crystal, symmetry, system, method, remark, result, lab value
CsRbCdHgSb2, No. 156, "neutral rubidium monovacancy, 24-atom cell", PBEsol, doubtful, net μ_spin per cell 0.290 μB; maximum site-projected spin moment 0.027 μB, -
CoPt4, No. 166, -, MEAM (force field), -, minimum optical phonon frequency ω_min at the Γ point (imaginary modes negative) 50.71 1/cm, -
FeBi2, I4/mcm, -, WC, -, D(E) averaged from about 0.2 eV below to about 0.2 eV above E_F 0.921 states/eV per atom; spin polarization ratio near the Fermi energy -62.62 %; maximum site-projected spin moment 2.571 μB, -
RbNaTeBr6, No. 149, "neutral oxygen interstitial, 27-atom cell, from the pure elements", HSE06, doubtful: it includes the strain energy of another functional's geometry, ΔE_f 0.3 eV, -
(0 1 0) Ag2HgGeSe3Te surface, No. 8, 4.2 Å film, HSE12, -, conduction band minimum below the vacuum level 3.6 eV, -
VMo, Fd-3m, "(001) surface, 10.6 Å film", PBEsol, -, work function 3.8 eV, -
Mg3Ga2Si3N8, No. 81, "neutral magnesium monovacancy (site 2 of 2), 32-atom cell, from the pure elements", r2SCAN+D3(BJ)-ATM, doubtful: it includes the strain energy of another functional's geometry, ΔE_f 6.4 eV, -
(11-20) Sc3C surface, No. 166, 8.2 Å film, PBEsol, -, E_surf 1.6 J/m^2, -
Hf6PtAl2, No. 189, "substitutional zinc impurity at the aluminum site, 1 in 6", r2SCAN, -, substitution energy E_sub 0.9 eV, -
HfV2Mo3Si3, No. 38, -, MACE-MPA-0 (machine-learned potential), -, aggregate shear-wave velocity V_S 3.400 km/s; θ_D from the mean sound velocity 459.2 K, -
InAlSbAs, P3m1, "(11-20) surface, 8.6 Å film", PBEsol, -, E_surf 0.5 J/m^2, -
α-dimanganese trioxide, No. 206, "neutral hydrogen interstitial, 40-atom cell", HSE06, -, calculated largest gap near E_F 0.332 eV; calculated HOMO-LUMO gap 0.000 eV; net μ_spin per cell 63 μB; maximum site-projected spin moment 3.877 μB, "Mn2O3 (Ia-3): band gap 1.4 eV (film, optical absorptance)"
CaV2O6, C2/m, "Cr substituting for V, 1 in 6", GW (G0W0@r2SCAN), -, calculated HOMO-LUMO gap 3.028 eV, -
CoPdSb2, P-3m1, "neutral O interstitial, 36-atom cell", LDA, -, D(E) averaged from about 0.4 eV below to about 0.4 eV above E_F 0.607 states/eV per atom, -
Ca2Cu8SbAs3, No. 38, -, PET-OMat-S (machine-learned potential), -, isotropic shear modulus μ (Hill approximation) 30.50 GPa; Young's modulus (Voigt–Reuss–Hill average) 81.76 GPa; highest zone-center phonon frequency of the computed cell 220.0 1/cm; enthalpy of mixing ΔH_mix from the P42/mnm end members CaCu4Sb2 and CaCu4As2 6.722 meV/atom; ν_H 0.340; longitudinal wave speed c_L in a polycrystal 4.330 km/s, -
ceria (CeO2), Fm-3m, "(110) surface, 9.5 Å film", PBEsol, -, ionization energy 4.9 eV, "CeO2 (Fm-3m): ionisation energy 7.7 eV (film, (111) face, photoelectron spectroscopy)"
BaSrNH, No. 8, -, r2SCAN, doubtful, harmonic mean of the directional hole effective masses 1.720 m0, -
Cu4Mg2SiGeSe8, Amm2, -, LDA, -, harmonic mean of the directional hole effective masses 0.227 m0, -
MgPbSnS3, No. 156, -, PBEsol, -, minimum optical phonon frequency ω_min at the Γ point (imaginary modes negative) 55.59 1/cm, -
TaMoTe4, -, "Bi substituting for Te (site 2 of 4) in a sheet, 1 in 24", PBEsol, doubtful, work function 4.7 eV, -
ordered Cd0.2Zn0.8S, No. 44, -, SOGGA, -, calculated minimum direct band gap 1.617 eV, "Cd0.2Zn0.8S (alloy, F-43m): band gap 3.25 eV (film, 190 nm, optical absorption)"
Tl4Cr2F2ICl5, C2/m, -, r2SCAN, -, mean nearest-neighbor distance d_NN(Cl) 2.535 Å; mean nearest-neighbor distance d_NN(I) 2.890 Å, -
Zr3InCN, No. 164, "neutral zirconium-on-indium antisite defect, 36-atom cell", LDA, -, D(E) averaged from about 0.4 eV below to about 0.4 eV above E_F 0.447 states/eV per atom, -
Hf2Zr3S7Se3, -, "Sn substituting for Hf (next to 2 S and 4 Se) in a sheet, 1 in 4", TASK, -, conduction band minimum below the vacuum level 5.2 eV, -